Computed values

Sn3GeC4, sheet by SevenNet-0 (machine-learned potential) (remark: doubtful: the cell and its end members may not have kept one structure) -> E$_{mix}$ (reference: GeC and SnC sheets of the same type) 9.365 meV/atom
Ga$_2$AlP$_3$ (100) [I$\bar{4}$m2], film thickness 3.9 Å by HSE06@PBE -> calculated band-gap energy 2.81 eV
VOCl, sheet by DFT-PBE -> unit cell dimension a 3.346 Å, unit cell dimension b 3.779 Å, mean NN distance 2.095 Å, thickness t measured between outermost atomic centres 5.160 Å, average distance from V to its 4 nearest neighbors 2.036 Å
Ti5Nb [Cm], (010) surface, 5.7 Å film by DFT-PBE -> mean NN distance 2.703 Å, film thickness (nucleus to nucleus) 4.354 Å, minimum atomic pair distance r$_{min}$ 2.622 Å
RuCo$_5$ [C2/m] by PET-OMat-S (machine-learned potential) -> cell volume per atom 11.4 A^3/atom
TaNb$_2$CN$_2$ [P3m1], Zr substitutional on Nb (Zr$_\text{Nb}$) (next to 3 C and 3 N), sublattice concentration 1/8 by revTPSS -> density of electronic states g(E) within roughly 0.4 eV on either side of the Fermi level 0.438 states/eV per atom
Zr$_5$C$_2$N$_3$ [R$\bar{3}$m], neutral Zr vacancy defect (Vac$_\text{Zr}$) (site 3 of 3), 40-atom supercell, elemental reference states by PET-OMat-S (machine-learned potential) -> defect formation energy 3.64 eV
YAlO$_3$ (11$\bar{2}$0) [R$\bar{3}$c], film thickness 10.5 Å by optB88-vdW -> calculated band-gap energy 4.19 eV
PtPdSi$_2$ [Pmn2$_1$], neutral Si vacancy defect (Vac$_\text{Si}$) (site 2 of 2), +1.6% biaxial epitaxial strain on (001) (ordered-phase indexing), 32-atom simulation cell by DFT-PBE -> density of electronic states g(E) within roughly 0.4 eV on either side of the Fermi level 0.240 states/eV per atom
hcp Cu [P63/mmc], (0001) surface, 12.3 Å film by optB88-vdW -> surface formation energy 1.44 J/m²; vs experimental value: Cu (Fm-3m): mean surface energy 1.67 J/m²
InGaAl2N4 [I-4], (100) surface, 6.9 Å film by DFT-PBE -> VBM depth below vacuum 4.76 eV
GeSi$_4$C [P3m1], neutral Si vacancy defect (Vac$_\text{Si}$) (next to 1 Ge and 3 Si), 24 atoms per supercell by DFT-PBEsol -> density of electronic states g(E) within roughly 0.4 eV on either side of the Fermi level 0.221 states/eV per atom
alpha-LiAlO$_2$ (11$\bar{2}$0) [R$\bar{3}$m], film thickness 9.8 Å by PBE0@PBE -> calculated band-gap energy 5.91 eV
SnGeSi3 [R3m] by DFT-PBE -> density of electronic states g(E) within roughly 0.4 eV on either side of the Fermi level 0.056 states/eV per atom
AlAs, neutral Al antisite on the As site (Al$_\text{As}$), aluminum-rich, 54 atoms/cell by DFT-PBEsol (remark: doubtful) -> defect formation energy 2.79 eV
HfSn [P213], (001) surface, 8.4 Å film by DFT-PBE -> density of electronic states g(E) within roughly 0.2 eV on either side of the Fermi level 0.716 states/eV per atom
K$_2$MgCrF$_6$ [I4/mmm] by DFT (LDA) -> highest spin magnetic moment among all atomic sites 3.947 μ_B
Pd (110), film thickness 5.6 Å by DFT-PBE -> surface formation energy 1.70 J/m²; vs experimental value: Pd (fcc, Fm-3m): mean surface energy 2.1 J/m²
NbMoSe$_3$Te [P3m1], Cl substitutional on Se (Cl$_\text{Se}$) (site 1 of 3), sublattice concentration 1/12 by rev-vdW-DF2 (remark: doubtful: the cells may differ in a second way, such as a distortion that only some of them made, so their differences needn't come from the stated change) -> substitution energy E$_{sub}$ 0.37 eV
1T-CrTe$_2$, sheet, 4-layer by r²SCAN+rVV10 -> magnetic moment per atom 0.85 Bohr magnetons per atom
GeSiO$_4$ [Cmmm], neutral Ge vacancy defect (Vac$_\text{Ge}$), 24-atom supercell, elemental reference states by WC (remark: doubtful: it includes the strain energy of another functional's geometry) -> defect formation energy 10.17 eV
V$_2$MoO$_8$ [Cm], sheet, 2-layer by rVV10 -> calculated band-gap energy 0.73 eV
CoPtGeSi [Pmc2$_1$] by MACE-MPA-0 (machine-learned potential) -> lowest zone-center optical phonon frequency (negative if imaginary) 82.60 cm-1
AuGa2 [Fm-3m], (111) surface, 7.2 Å film by DFT-PBE -> mean NN distance 2.672 Å, film thickness (nucleus to nucleus) 5.243 Å, minimum atomic pair distance r$_{min}$ 2.660 Å
Na$_2$Ag$_3$Cl$_5$ (010) [C2/m], film thickness 7.9 Å by DFT-PBEsol -> VBM depth below vacuum 5.31 eV
TlGaSeTe [R3m], sheet, 2-layer by PBE+D3(BJ) (remark: doubtful) -> work function Φ 4.54 eV
YSc$_2$N$_3$ [P$\bar{3}$m1], O substitutional on N (O$_\text{N}$) (next to 3 Sc and 3 Y), sublattice concentration 1/12 by DFT (LDA) (remark: doubtful: it includes the strain energy of another functional's geometry) -> substitution energy E$_{sub}$ -3.48 eV
rock-salt VC (001), film thickness 22.6 Å by DFT-PBEsol -> density of electronic states g(E) within roughly 0.2 eV on either side of the Fermi level 0.546 states/eV per atom
TiNbRu$_2$ [P4/mmm] by DFT-PBEsol -> density of electronic states g(E) within roughly 0.2 eV on either side of the Fermi level 0.798 states/eV per atom, avg. Fermi velocity v$_F$ 3.388 10⁵ m/s
Pt$_2$Si [I4/mmm] by DFT-PBEsol -> unit cell dimension a 3.930 Å, length of lattice vector c 5.942 Å; vs experimental value: a = 3.933, c = 5.91 Å
tetradymite-type Bi$_2$Te$_2$Se [R$\bar{3}$m], sheet, 1 layer thick by PBE+D3(BJ) -> m$_e$* 0.09 m_e
LaZnSbS [P4/nmm], Zr substitutional on La (Zr$_\text{La}$), sublattice concentration 1/8 by DFT-r2SCAN -> substitution energy E$_{sub}$ 2.05 eV